Calculated properties

According to SevenNet-l3i5 (machine-learned potential), Ba₃TaPb₂O₉ [P4/mmm] has a volume of 16 Å³/atom.
According to rigid-ion Morse (force field), Ba₂SrTi₃O₉ [Pmm2] (+1% uniaxial strain along [010]) (remark: doubtful) has a volume of 13 Å³/atom.
According to AM05, Ga₄PN₃ [P4̄3m] has a volume of 14 Å³/atom.
According to PBEsol, InAlPSb [Pmm2] has a volume of 27 Å³/atom.
In the lab, unstrained VFe (Pm-3m) shows a volume of 12.32 Å³/atom (diffraction). At the revPBE level, VFe [Pm-3m] (-1.5% biaxial strain in the (001) plane) shows a volume of 12 Å³/atom.
According to r2SCAN, HfNb2Mo3N6 [P3m1] has a volume of 11 Å³/atom.
According to SCAN, Ge₂SeSO₆ [Pm] has a volume of 16 Å³/atom.
When SnO2 (P42/mnm) is measured, the volume is 11.91 Å³/atom (diffraction). At the PBEsol level, cassiterite (tin dioxide) shows a volume of 12 Å³/atom.
In the lab, BeO (P63mc) shows a volume of 6.90 Å³/atom (diffraction). According to SCAN, BeO [F-43m] has a volume of 7 Å³/atom.
According to PBEsol, Co₅Cu₃ [Fmm2] (-1.5% biaxial strain in the (010) plane) has a volume of 11 Å³/atom.
According to PET-OMAD-S (machine-learned potential), Nb₅MoN₆ [Amm2] (-1% uniaxial strain along [010]) has a volume of 10 Å³/atom.
At the rSCAN level, Cd₄ZnSe₅ [I4̄m2] shows a volume of 28 Å³/atom.
At the PBE level, Mo2CoNiP2 [P-62m] (-0.5% biaxial strain in the (0001) plane) shows a volume of 12 Å³/atom.
In experiments on Bi (R-3m), the volume is 35.39 Å³/atom (diffraction). At the r2SCAN level, simple cubic Bi [Pm-3m] shows a volume of 34 Å³/atom.
At the vdW-DF-cx level, AlBN₂ [P6̄m2] shows a volume of 11 Å³/atom.
According to PBE, Ba₃Ti₂SnO₉ [Pmm2] (+0.8% uniaxial strain along [100]) has a volume of 14 Å³/atom.
According to PBEsol, SnHgSeTe [Pmm2] (-2% uniaxial strain along [001]) has a volume of 27 Å³/atom.
According to PBE+D3, In₂GaP₃ [Imm2] has a volume of 24 Å³/atom.
According to r2SCAN, InAlO₃ [R32] has a volume of 11 Å³/atom.
According to PBEsol, MgZn₃O₄ [Amm2] has a volume of 12 Å³/atom.
According to r2SCAN, cubic potassium germanium iodide has a volume of 41 Å³/atom.
According to PBE, TaTi₂VSi₄ [Pmmm] (-1.2% biaxial strain in the (001) plane) has a volume of 14 Å³/atom.
As measured, CoSi2 (Fm-3m) has a volume of 12.87 Å³/atom (diffraction). According to GFN1-xTB (tight binding), fluorite-type CoSi2 [Fm-3m] has a volume of 14 Å³/atom.
According to PET-MAD-S 1.6 (machine-learned potential), TaWMo₄P₆ [Pmm2] (+0.8% biaxial strain in the (010) plane) has a volume of 15 Å³/atom.
According to MACE-MPA-0 (machine-learned potential), CoPt₂Ni₃ [Cm] (+0.8% biaxial strain in the (100) plane) has a volume of 13 Å³/atom.
As measured, LaAs (Fm-3m) has a volume of 28.72 Å³/atom (diffraction). According to PBE, rock-salt lanthanum arsenide has a volume of 30 Å³/atom.
At the PET-OMat-S+D3(BJ) (machine-learned potential) level, Sc₄InN₅ [Immm] (+1.5% biaxial strain in the (100) plane) shows a volume of 12 Å³/atom.
At the PBEsol level, MgCdZn₂S₄ [Amm2] shows a volume of 21 Å³/atom.
At the LDA level, Pd₄Ni₂Ge₃ [Amm2] shows a volume of 13 Å³/atom.
At the SevenNet-l3i5 (machine-learned potential) level, Sr2PbSnO6 [P4/mmm] shows a volume of 15 Å³/atom.
At the PBEsol level, lutetium niobate (LuNbO₄) [P4̄m2] shows a volume of 11 Å³/atom.
As measured, Te (P3121) has a volume of 34.00 Å³/atom (diffraction). According to r2SCAN+D3(BJ), tellurium (Te) [Pm3̄m] (started as R-3m) has a volume of 32 Å³/atom.